| formula | symmetry | system | method | remark | volume [Å³ per atom] | lab value |
|---|---|---|---|---|---|---|
| Cu2FeAl | Fm-3m | - | PET-OMat-S (machine-learned potential) | not the ground state | 12.6 | - |
| orthorhombic sodium borofluoride | - | +2.4% [001] uniaxial strain | MACE-MPA-0+D3(BJ) (machine-learned potential) | - | 12.3 | unstrained NaBF4 (Cmcm): volume 12.11 Å³/atom (diffraction) |